DFT results

half-Heusler ScPtSb
functional: r2SCAN
remark: without LO-TO splitting
highest phonon wavenumber at q = 0 (without LO–TO splitting): 228 1/cm

bismuth tantalum bromide BiTaBr₈ (P2/m)
functional: PBE+D3(BJ)
remark: without LO-TO splitting
highest phonon wavenumber at q = 0 (without LO–TO splitting): 246 1/cm

hexagonal La2O3 (P-3m1), -1% uniaxial strain along [0001]
functional: PBE
remark: without LO-TO splitting
highest phonon wavenumber at q = 0 (without LO–TO splitting): 429 1/cm
measured: unstrained La2O3 (P-3m1): highest zone-centre phonon 408 cm⁻¹ (single crystal, Raman spectroscopy)

iridium tungsten oxide IrWO₅ (Amm2)
functional: SevenNet-l3i5 (machine-learned potential)
remark: without LO-TO splitting
highest phonon wavenumber at q = 0 (without LO–TO splitting): 830 1/cm

scandium aluminum nitride ScAlN₂ (P4/mmm)
functional: PBE
remark: without LO-TO splitting
highest phonon wavenumber at q = 0 (without LO–TO splitting): 616 1/cm

CuPt-ordered InGaAs₂, biaxially strained by +1% in the (0001) plane, cell otherwise fixed
functional: PET-OMAD-S (machine-learned potential)
remark: without LO-TO splitting
highest phonon wavenumber at q = 0 (without LO–TO splitting): 236 1/cm

InGaAsBi (Pmm2)
functional: PET-OMat-S (machine-learned potential)
remark: without LO-TO splitting
highest phonon wavenumber at q = 0 (without LO–TO splitting): 196 1/cm

yttrium aluminum nitride Y₆AlN₇ (C2/m)
functional: SevenNet-l3i5 (machine-learned potential)
remark: without LO-TO splitting
highest phonon wavenumber at q = 0 (without LO–TO splitting): 559 1/cm

Sn3CO8 (C2)
functional: MACE-MPA-0 (machine-learned potential)
remark: without LO-TO splitting
highest phonon wavenumber at q = 0 (without LO–TO splitting): 1123 1/cm

indium gallium nitride InGaN₂ (P3m1), shear strain of +1.2% between the [0001] and [11̄00] directions
functional: PET-OMat-S+D3(BJ) (machine-learned potential)
remark: without LO-TO splitting
highest phonon wavenumber at q = 0 (without LO–TO splitting): 641 1/cm

intermetallic RuPt (R3̄m), under biaxial strain of +0.5% in the (0001) plane
functional: PET-MAD-S 1.6 (machine-learned potential)
remark: without LO-TO splitting
highest phonon wavenumber at q = 0 (without LO–TO splitting): 224 1/cm

L12 Ni₃Au
functional: EAM (force field)
remark: without LO-TO splitting
highest phonon wavenumber at q = 0 (without LO–TO splitting): 249 1/cm